HSE12s predicts that MoGeO2 (R-3m) has a volume per atom of 11.4 A^3/atom. HSE06+D3(BJ) gives InGaS2Se (Cmc21) (-1.5% uniaxial strain along [010]) a volume per atom of 22.2 A^3/atom. hybrid DFT (HSE06) gives Al5P3NSb (R3m) a volume per atom of 19.9 A^3/atom. DFT (r2SCAN) predicts that GePb2C2Sn (P3m1) has a volume per atom of 22.0 A^3/atom. DFT-PBEsol predicts that LuTi2Al3Ga (Fmm2) has a volume per atom of 17.3 A^3/atom. DFT (LDA) predicts that In5GaAsPSb4 (Cm) has a volume per atom of 30.1 A^3/atom. mBEEF gives Cs2PdSe2 (Immm) a volume per atom of 33.8 A^3/atom. rev-vdW-DF2+U gives CdZn4S4Se (R3m) a volume per atom of 21.1 A^3/atom. MACE-MPA-0 (machine-learned potential) gives PtPd2Si2 (P4/mbm) a volume per atom of 14.8 A^3/atom. SevenNet-0+D3(BJ) (machine-learned potential) predicts that Cs3Rb2AgSb2 (R-3m) has a volume per atom of 43.0 A^3/atom. MS0 gives Al2C (P-3m1) a volume per atom of 15.1 A^3/atom. MACE-MPA-0 (machine-learned potential) gives L12 MnNi3 (Pm-3m) (biaxially strained by +1.6% in the (001) plane) a volume per atom of 11.6 A^3/atom. As measured, unstrained MnNi3 (Pm-3m) has a volume of 11.60 Å³/atom (diffraction). DFT-PBEsol predicts that YAgTe2 (P3m1) has a volume per atom of 30.4 A^3/atom. DFT-PBEsol gives RbNaPtH2 (R3m) a volume per atom of 24.2 A^3/atom. DFT-PBEsol predicts that Rb2CaCl2I2 (I4/mmm) has a volume per atom of 37.1 A^3/atom. SCAN+rVV10 predicts that SiS2 (Pna21) (biaxially strained by -0.75% in the (001) plane) has a volume per atom of 21.2 A^3/atom. When unstrained SiS2 (I-42d) is measured, the volume is 21.34 Å³/atom (diffraction). DFT (r2SCAN) predicts that In3GaP4 (Pmm2) has a volume per atom of 24.3 A^3/atom. hybrid DFT (HSE06) predicts that Sc2GaP (Cmcm) has a volume per atom of 19.5 A^3/atom. MACE-MPA-0 (machine-learned potential) predicts that Nb11Os (Immm) (under an applied pressure of 6 GPa) has a volume per atom of 17.3 A^3/atom. MACE-MPA-0 (machine-learned potential) predicts that ordered Mg0.5Hg0.5O (R-3m) (under uniaxial strain of +2% in the [1-100] direction) has a volume per atom of 14.2 A^3/atom. rVV10 predicts that LaSeCl (Pmmn) has a volume per atom of 30.1 A^3/atom. MS0 predicts that CdPdAu6 (I4/mmm) has a volume per atom of 16.8 A^3/atom. TM gives FeIr3 (P4/mmm) a volume per atom of 13.5 A^3/atom. rev-vdW-DF2 gives CoIrGe2Si2 (R-3m) a volume per atom of 15.2 A^3/atom.